First-principles data

Within PBE+U, V₂NaO₅ [Pmn2₁, #31] is found to have a largest atomic spin magnetic moment of 1.010 Bohr magnetons.

Within MACE-MPA-0 (machine-learned potential), Re₃Al [R3̄m, #166] is found to have a C44 of 53.63 GPa, a Voigt-Reuss-Hill Poisson ratio ν_VRH of 0.396, a vL (polycrystal) of 5.002 km/s, a polycrystalline shear wave velocity of 2.072 km/s and a ΘD (elastic) of 285.8 K.

Ir₆HfBaSi₄ [P6/mmm, #191] was studied in DFT-PBEsol, where its ρ equals 13.48 g/cm3, its average nearest-neighbor distance equals 2.537 angstrom, its unit cell dimension a equals 5.531 angstrom, its length of lattice vector c equals 7.357 angstrom and its average distance from the Hf site to its 20 nearest neighbors equals 3.297 angstrom.

Within GFN1-xTB (tight binding), Al₂GaBAs₄ [Cm, #8] (+0.8% uniaxial strain along [100]) is found to have a strain energy of 0.377 meV per atom and an axial stress under uniaxial loading (tensile positive) of 0.755 GPa.

Within MACE-MPA-0 (machine-learned potential), Mg3Zn3Al4N8 [C2] (-1.5% uniaxial strain along [010]) is found to have a strain energy of 1.384 meV per atom and an axial stress under uniaxial loading (tensile positive) of -2.586 GPa.

Within DFT-PBEsol, AlB2-type YB2 [P6/mmm] is found to have a density of states within about 0.2 eV of the Fermi energy of 0.331 states/eV per atom, a Fermi-surface average of vF of 6.002 10⁵ m/s, a Hill shear modulus of 161.6 GPa, an E_VRH of 369.8 GPa, a C11 of 384.4 GPa and a C12 of 46.71 GPa.

Within DFT-PBE, GaInAsSb [Cm, #8] (+2% biaxial strain in the (010) plane) is found to have an atomic volume of 30.7 Å^3/atom.

IrRhO₄ [Cmmm, #65] (+1.6% uniaxial strain along [001]) was studied in DFT (r2SCAN), where its density of states within about 0.2 eV of the Fermi energy equals 0.502 states/eV per atom.

In the lab, BaTiO3 (P4mm) shows a band gap of 3.1 eV (undoped, approximate). rhombohedral barium titanate was studied in B3LYP, where its calculated bandgap energy equals 4.35 eV.

Cu₂NiRu [R3m, #160] was studied in MACE-MPA-0 (machine-learned potential) (remark: without LO-TO splitting), where its maximum zone-center phonon frequency (no LO-TO splitting) equals 233 cm-1.

Si2GeSn [P3m1] (+1.6% biaxial strain in the (11-20) plane) was studied in DFT-PBEsol, where its density of states within about 0.2 eV of the Fermi energy equals 0.216 states/eV per atom, its strain energy equals 4.233 meV per atom and its average in-plane stress (σxx + σyy)/2 (tensile > 0) equals 1.855 GPa.

Within PET-MAD-S 1.6 (machine-learned potential), lithium barium hydride (LiBaH₃) [Pm3̄m, #221] is found to have a Hill shear modulus of 42.08 GPa, an E_VRH of 90.34 GPa, a C11 of 81.71 GPa, a C12 of 12.08 GPa, a C44 of 47.77 GPa and a Voigt-Reuss-Hill Poisson ratio ν_VRH of 0.073.

Experimentally, TiO2 (C2/m) has a band gap of 3.0 eV (TiO2 (B), n-type). TiO2(B) [C2/m] was studied in hybrid DFT (HSE06), where its calculated bandgap energy equals 4.28 eV.

Within HSE06@PBE, Li₂GeMoO₆ [R3̄, #148] (+4.5% shear strain between [11-20] and [1-100]) is found to have a calculated direct gap Eg,dir of 4.289 eV.

Experiment gives KLuS2 (R-3m) at ambient pressure a volume of 24.61 Å³/atom (301 K, diffraction). Within MACE-MPA-0 (machine-learned potential), potassium lutetium sulfide (KLuS₂) [R3̄m, #166] (at 0.5 GPa) is found to have an atomic volume of 24.8 Å^3/atom.

Within HSE03, Cd₄MgO₅ [Cm, #8] (+1% uniaxial strain along [010]) is found to have a calculated direct gap Eg,dir of 1.302 eV.